Simulation summary

Within GGA-PBEsol, Cu2Ga4S6IBr (P1) (at 4.5 GPa) (remark: doubtful) is found to have a harmonic average of the effective mass of holes over crystal directions of 0.500 mₑ.
Within SCAN, rock-salt ZnTe (Fm-3m) is found to have a computed VBM–CBM gap of 0.00 eV. Experiment gives ZnTe (F-43m) a band gap of 2.39 eV (2 K).
Pb2YNbO6 (C2/m) ((001) biaxial strain, ε = +0.8%) was studied in r²SCAN, where its total energy per atom referenced to zero strain equals 1.116 meV/atom and its average in-plane stress (σxx + σyy)/2 (tensile > 0) equals 1.629 GPa.
ScIrCoB2 (I-4m2) was studied in GGA-PBEsol, where its cell volume per atom equals 11.0 A^3/atom.
Within GGA-PBEsol, HfTi2Cu4Si4 (Imm2) ((010) biaxial strain, ε = +0.5%) is found to have a density of states N(E) averaged over approximately EF ± 0.4 eV of 0.509 states/eV per atom, a total energy per atom referenced to zero strain of 0.357 meV/atom and an average in-plane stress (σxx + σyy)/2 (tensile > 0) of 1.432 GPa.
NbVCo6 (P-6m2) was studied in r²SCAN, where its density of states N(E) averaged over approximately EF ± 0.2 eV equals 0.786 states/eV per atom.
Cr5Pb (Cmmm) was studied in MN15-L, where its density of states N(E) averaged over approximately EF ± 0.2 eV equals 0.568 states/eV per atom.
Within SevenNet-0 (machine-learned potential), Ta2Co2AlAs (I-42d) is found to have a lowest Γ-point phonon frequency excluding acoustic modes (imaginary reported as negative) of 38.32 cm-1.
Within evGW0@r2SCAN, AlGaSSe2 (Cc) is found to have a computed VBM–CBM gap of 3.51 eV.
FePt5 (P4/mmm) was studied in GGA-PBEsol, where its density of states N(E) averaged over approximately EF ± 0.2 eV equals 1.289 states/eV per atom, its spin polarization near the Fermi level equals 5.76 %, its Hill shear modulus equals 81.76 GPa, its Hill Young's modulus EH equals 222.5 GPa, its C11 equals 449.8 GPa and its C12 equals 153.5 GPa.
CoCu2Al2 (I4/mmm) was studied in GGA-PBEsol, where its length of lattice vector a equals 2.694 angstrom, its lattice constant c equals 17.56 angstrom, its density equals 6.253 g cm⁻³ and its mean nearest-neighbor separation equals 2.515 angstrom.
Ba2RuPdZn (Imm2) (in the unit cell of Ca2RuPdZn) was studied in GGA-PBEsol, where its density of states N(E) averaged over approximately EF ± 0.2 eV equals 0.332 states/eV per atom.
In4AsPSb2 (I-4) (+1.5% shear strain between [001] and [110]) was studied in HSE12s, where its computed VBM–CBM gap equals 0.51 eV.
Within LDA, CrS (P6_3/mmc) (+2.4% (0001) biaxial strain, out-of-plane dimension fixed) is found to have a computed VBM–CBM gap of 0.00 eV.
VPtS3Se (P3m1) (without spin polarization) was studied in r²SCAN, where its computed VBM–CBM gap equals 0.00 eV.
Nb2AlC MAX phase (shear strain of +2.4% between the [1-100] and [11-20] directions) was studied in PET-OMat-S (machine-learned potential), where its total energy per atom referenced to zero strain equals 2.719 meV/atom and its σ_shear equals 2.494 GPa.
TaNi2Mo8 (C2/m) was studied in GGA-PBEsol, where its computed VBM–CBM gap equals 0.00 eV.
KMoBr6 (R-3m) was studied in AM05, where its magnetic moment equals 0.12 μ_B/atom.
Sc6MgZnO2 (Fm-3m) ((110) biaxial strain, ε = -0.8%) was studied in r²SCAN, where its density equals 3.829 g cm⁻³, its mean nearest-neighbor separation equals 2.375 angstrom, its shortest center-to-vertex distance in the Zn coordination polyhedron equals 3.095 angstrom, its maximum first-shell bond length around zinc equals 3.132 angstrom and its perpendicular strain ε⊥ along the (110) normal equals 0.374 %.
Within r²SCAN, Zn3V2O8 (R-3m) is found to have a cell volume per atom of 11.0 A^3/atom.
Within optB86b-vdW, La2Pd4In3Si (P-4m2) (remark: doubtful: it includes the strain energy of another functional's geometry) is found to have a ΔHf of -0.65 eV atom⁻¹.
Within r²SCAN, TaIrCo4 (F-43m) (+1.5% (001) biaxial strain, out-of-plane dimension fixed) is found to have a density of states N(E) averaged over approximately EF ± 0.2 eV of 0.871 states/eV per atom, a spin polarization near the Fermi level of -59.75 % and a maximum local spin moment of 1.967 μB.
Sr2TiPtO6 (Fm-3m) was studied in r²SCAN (remark: doubtful: two programs disagree under PBEsol), where its reflectance R at λ = 589 nm equals 22.47 %.
SrIr4P3 (P4/mmm) was studied in HSE, where its computed VBM–CBM gap equals 0.00 eV.
Within WC, Zr3Sc3Rh4In6 (Amm2) (at a pressure of 4 GPa) is found to have a density of states N(E) averaged over approximately EF ± 0.4 eV of 0.585 states/eV per atom.
Li4CdP2 (R-3m) was studied in GGA-PBEsol, where its ΔHf equals -0.51 eV atom⁻¹.
Within r2SCAN+D3(BJ), Zr3S3Se2Te (P3m1) ((0001) biaxial strain, ε = +0.8%) is found to have a length of lattice vector a of 3.780 angstrom, a lattice constant c of 18.31 angstrom, a density of 4.804 g cm⁻³, a mean nearest-neighbor separation of 2.647 angstrom, a shortest center-to-vertex distance in the Se coordination polyhedron of 2.659 angstrom and a maximum first-shell bond length around selenium of 2.706 angstrom.
MgCdCoAs2O8 (P1) (+1.6% biaxial strain in the (001) plane, other dimensions held) was studied in HSE, where its computed VBM–CBM gap equals 3.31 eV.
Within HSE, TaGe2 (Pnma) (in the unit cell of MoGe2) is found to have a computed VBM–CBM gap of 0.00 eV. As measured, unstrained TaGe2 (C40, P6222) has a band gap of 0 eV (a metal, no gap).
Within r2SCAN+rVV10, Ru7Pt (P-6m2) is found to have a density of states N(E) averaged over approximately EF ± 0.2 eV of 0.833 states/eV per atom.
YScTe4 (C2/m) was studied in GGA-PBEsol, where its ΔHf equals -1.12 eV atom⁻¹.
γ''-NbNi3 (I4/mmm) was studied in SevenNet-l3i5 (machine-learned potential), where its cell volume per atom equals 12.4 A^3/atom. In experiments on it, the volume is 12.14 Å³/atom (diffraction).